Computed values

MgLi2SnSe4 in I-4 / HSE06 / calculated minimum direct energy gap: 2.819 eV / orientationally averaged effective hole mass (harmonic average): 0.603 mₑ; vs lab value: MgLi2SnSe4 (orthorhombic diamond-like, Pmn21): band gap = 2.62 eV (powder, 300 K, UV-vis-NIR diffuse reflectance)
CaAlBSnO6 in R3 / HSE06 / calculated minimum direct energy gap: 4.737 eV
Bi2WO6 in Aea2, -2% biaxial strain in the (100) plane / DD-RSH-CAM / calculated minimum direct energy gap: 3.936 eV
Cs3TeO3F3 in R3 / HSE06 / calculated minimum direct energy gap: 4.712 eV
moissanite-6H (SiC), +1.8% shear strain between [11-20] and [1-100] / PBEsol / calculated minimum direct energy gap: 2.965 eV; vs lab value: unstrained SiC (3C, F-43m): smallest direct gap = 6.0 eV (298 K)
Ga5AlAs2Sb4 in C2 / r²SCAN / calculated minimum direct energy gap: 0.640 eV
AuCl3 in P21/c, at 1 GPa / GW (G0W0 from PBEsol) / calculated minimum direct energy gap: 2.769 eV
ordered Sn0.5Si6.5Pb in P-42m, -1.2% biaxial strain in the (001) plane / HSE06 / calculated minimum direct energy gap: 0.173 eV